Simulation summary

At the PBEsol+D3(BJ) level, ordered In0.25Al0.75Te (P63mc, no. 186) shows a formation energy per atom of -0.21 eV per atom.

According to r²SCAN, Ni2Si4TiV (I4/mmm, no. 139) has a D_calc of 5.628 g/cm³ and an average nearest-neighbor distance of 2.546 Å.

At the HSE level, NiCu3Al (I4mm) (at 5 GPa) shows a density of states within about 0.2 eV of the Fermi energy of 0.304 states/eV per atom.

At the DFT-LDA level, Bi3O9Ru2Sc (C2/m, no. 12) shows a net spin moment of 0.08 μB/atom.

At the r²SCAN level, WNb2Co (R-3m) shows a mean atomic volume of 16.1 A^3/atom.

At the PET-MAD-S 1.6 (machine-learned potential) level, AgClH2O (Pmma, no. 51) (-1% (001) biaxial strain) shows a strain-induced change in total energy of 0.264 meV/atom and a mean biaxial stress (tension positive) of -0.300 GPa.

At the DD-RSH-CAM level, C2N2Te3 (Pnma, no. 62) (under 0.5 GPa pressure) shows a calculated Eg (direct) of 2.835 eV.

According to HSE, barium fluorozirconate (Fm-3m, no. 225) (-1.5% (110) biaxial strain) has a mean atomic volume of 24.1 A^3/atom. Experimentally, unstrained BaZrF6 (Cmme) has a volume of 15.02 Å³/atom (293 K, diffraction).

At the GGA-PBEsol level, AISe (Ama2, no. 40) shows a formation energy per atom of -0.33 eV per atom. In experiments on AgInSe2 (I-42d), the formation enthalpy is -241.8 kJ/mol.

According to r²SCAN, MgScSi6 (P4/mmm) has a density of states within about 0.2 eV of the Fermi energy of 0.335 states/eV per atom.

According to HSE, Ba2BiCu4Sn3 (P-4m2, no. 115) has a density of states within about 0.2 eV of the Fermi energy of 0.391 states/eV per atom.

At the GGA-PBEsol level, C4NbScZr2 (Imma, no. 74) shows a density of states within about 0.4 eV of the Fermi energy of 0.186 states/eV per atom, a highest Γ-point phonon frequency of the simulation cell of 706.2 cm^-1 and a ΔE vs. P2/m order of 16.56 meV/atom.

At the r2SCAN+D3(BJ) level, zinc aluminum selenide (R-3m, no. 166) (+1% (0001) biaxial strain) shows a hole eff. mass (directional harmonic avg.) of 0.712 m₀, a strain-induced change in total energy of 1.884 meV/atom and a mean biaxial stress (tension positive) of 1.318 GPa.

According to GGA-PBEsol, Al2GaPAs2 (Imm2) has a mean atomic volume of 22.0 A^3/atom.

According to r²SCAN, AgCo4Nb3 (P3m1, no. 156) has a density of states within about 0.2 eV of the Fermi energy of 0.977 states/eV per atom, a spin polarisation of the electronic states near the Fermi level of -42.93 % and a maximum local spin moment of 1.991 μB.

At the EAM (force field) level, AgCo2 (I4/mmm, no. 139) (remark: without LO-TO splitting) shows a highest-frequency Γ mode without LO–TO splitting of 251 cm^-1.

According to PET-OMAD-S (machine-learned potential), NaCl-type indium monoarsenide (lattice fixed to that of InP) has a bulk modulus B of 111 GPa. Experiment gives InAs (6-coordinate, Fm-3m) a bulk modulus of 40.6 GPa (high-pressure phase).

According to rSCAN, IrCoGa2 (P4/mmm) has a density of states within about 0.2 eV of the Fermi energy of 0.287 states/eV per atom, a ⟨vF⟩ of 6.034 10⁵ m/s, a spin polarisation of the electronic states near the Fermi level of 23.68 % and a maximum local spin moment of 0.795 μB.

According to TM, Ag3PtCu2Al10 (Amm2) (remark: doubtful: it includes the strain energy of another functional's geometry) has a formation energy per atom of -0.10 eV per atom.

At the r²SCAN level, hexagonal tungsten monocarbide shows a bulk modulus B of 404 GPa. Experiment gives it a bulk modulus of 384 GPa (WC type).

At the r²SCAN level, Hf2InTe4 (P2/m, no. 10) shows a mean atomic volume of 33.9 A^3/atom.

At the vdW-DF level, molybdenum(VI) fluoride (Im-3m, no. 229) (under 6 GPa pressure) (remark: without LO-TO splitting) shows a highest-frequency Γ mode without LO–TO splitting of 773 cm^-1.

According to PET-OMat-S (machine-learned potential), Cd3Cl3Sb (Pm, no. 6) has a formation energy per atom of -0.82 eV per atom.

At the HSE level, Mg2Zn2STe3 (R3m) shows a calculated electronic band gap of 1.40 eV.

At the HSE03 level, Na2Se5 (C2/m) (+1.5% shear strain between [001] and [010]) shows a lowest photon energy hν with α ≥ 10 μm⁻¹ of 1.792 eV, an optical reflectivity at a wavelength of 589 nm of 39.02 %, a 589 nm refractive index of 4.146, an imaginary refractive index (589 nm) of 0.847, a 193 nm refractive index of 1.435 and an imaginary refractive index (193 nm) of 1.193.

At the r²SCAN level, NiSeTl (C2/m, no. 12) shows a density of states within about 0.2 eV of the Fermi energy of 0.277 states/eV per atom.

According to SevenNet-0 (machine-learned potential), chromous sulfide (P63/mmc, no. 194) (remark: not the ground state) has a mean atomic volume of 14.6 A^3/atom. In the lab, it shows a volume of 14.81 Å³/atom (diffraction).

At the HSE level, AgGa2LiSe8Sn2 (Imm2, no. 44) (lattice fixed to that of LiAgAl2Sn2Se8) shows a calculated Eg (direct) of 1.101 eV.

At the r²SCAN level, Sc3Y2Ga2N7 (R3m) shows a me* of 0.40 m₀.

At the GGA-PBEsol level, Nb6NiPt (Pm-3, no. 200) shows a density of states within about 0.2 eV of the Fermi energy of 1.136 states/eV per atom.

At the HSE level, AsMgRb (P4/nmm, no. 129) shows a bulk modulus B of 25 GPa.

At the TM level, molybdenum triboride (R-3m, no. 166) shows a density of states within about 0.2 eV of the Fermi energy of 0.115 states/eV per atom.